| Formula | Symmetry | System | expt. | Method | Remark | Atomic volume [A^3/atom] |
|---|---|---|---|---|---|---|
| AlBN2 | R3m | +1.6% uniaxial strain along [0001] | - | DFT-LDA | - | 8.1 |
| cubic NbSi | P2₁3, cubic | - | - | optPBE-vdW | - | 16.3 |
| rhombohedral SrLa₂SnO₆ | R3̄, rhombohedral | - | - | r²SCAN | - | 15.6 |
| AlB2-type yttrium disilicide | - | - | volume 17.71 Å³/atom (diffraction) | DFT-LDA | - | 18.2 |
| YCu4Zn2 | I4/mmm | +2.25% biaxial strain in the (001) plane | - | SevenNet-0 (machine-learned potential) | - | 15.5 |
| hexagonal KCaScF₆ | P6̄, hexagonal | - | - | r²SCAN | - | 12.2 |
| chalcopyrite Ga₂SbAs | - | - | - | DFT-LDA | - | 24.9 |
| orthorhombic BaCo₂Sb₂ | Fmmm, orthorhombic | - | - | PET-OMat-S (machine-learned potential) | - | 23.4 |
| triclinic Ag₄S₃O₃ | P1, triclinic | biaxially strained by -2% in the (100) plane | - | r²SCAN | - | 16.7 |
| rock-salt germanium selenide | - | - | GeSe (Pnma): volume 22.57 Å³/atom (diffraction) | r²SCAN | - | 22.2 |
| orthorhombic AuC₂N₃ | Cmcm, orthorhombic | - | - | rVV10 | - | 14.2 |
| Au2As | Fm-3m | - | - | GAM | - | 22.0 |
| tetragonal Ti₂PdSi₂ | P4/mbm, tetragonal | - | - | GGA-PBEsol | - | 14.5 |
| rhombohedral germanium monohydride | R3̄m, rhombohedral | - | - | HSE06+D3 | doubtful: it relaxed to a cell whose proportions differ from the given one's by over 8% | 18.3 |
| orthorhombic gallium(III) sulfide | Pbcn, orthorhombic | - | Ga2S3 (Cc): volume 21.34 Å³/atom (294 K, diffraction) | r²SCAN | - | 17.7 |
| monoclinic Mg₂HfS₃O | Cm, monoclinic | - | - | MACE-MPA-0 (machine-learned potential) | - | 21.2 |
| trigonal PdHgS₂ | P3m1, trigonal | - | - | GGA-PBEsol | - | 19.9 |
| 3R-silver indium oxide | - | -2.4% axial strain in the [11̄00] direction | unstrained AgInO2 (R-3m): volume 14.63 Å³/atom (diffraction) | HSE | - | 14.6 |
| trigonal In₃Ga₃P₄As₂ | P3m1, trigonal | - | - | GGA-PBEsol | - | 23.6 |
| tetragonal AlB₄N₅ | I4̄, tetragonal | under 2 GPa | - | PET-OMAD-S (machine-learned potential) | - | 6.6 |
| triclinic BaPtSe₆ | P1̄, triclinic | - | - | GGA-PBEsol | - | 32.0 |
| ZnSn5 | Cmmm | - | - | PET-OMat-S (machine-learned potential) | doubtful: it relaxed to a cell whose proportions differ from the given one's by over 8% | 26.2 |
| triclinic GaBrI₂ | P1̄, triclinic | under 4 GPa | - | DFT-LDA | - | 28.8 |
| tetragonal CdCu₂ZnO₄ | P4̄2m, tetragonal | - | - | MS-B86bl | - | 12.0 |